Formula, Space group, Functional, Volume per atom [Å3/atom], measured
SrIn₂P₂, "P6₃/mmc, hexagonal", RPBE, 28.1, "volume 25.86 Å³/atom (90 K, diffraction)"